DFT results

Formula & Symmetry & Case & measured & Functional & Remark & Result \\
\hline
Cu2O & R-3m & +1.2% uniaxial strain along [1-100] & unstrained Cu2O (cuprite, Pn-3m): highest zone-centre phonon = 605 cm⁻¹ (single crystal, infrared reflectance with Kramers-Kronig transformation) & DFT-PBEsol & without LO-TO splitting & highest zone-center phonon 684 cm-1 \\
Pt2CuPb & Fm-3m & - & - & DFT-r2SCAN & - & density of states within about 0.2 eV of the Fermi level 0.468 states/eV per atom; mean Fermi velocity 7.910 10⁵ m/s \\
BaSrTi2O6 & Amm2 & +2.4% biaxial strain in the (001) plane & - & DFT-PBEsol & - & lattice constant a 8.026 Å; lattice constant b 5.713 Å; lattice constant c 5.524 Å; density 5.464 g/cm³; mean distance to the nearest neighbour 2.062 Å; shortest distance from O to its first shell of neighbours 1.875 Å \\
Ca3BN2Br3 & R32 & +3% biaxial strain in the (0001) plane, other dimensions held & - & DFT-PBEsol & - & electron effective mass 0.38 m_e \\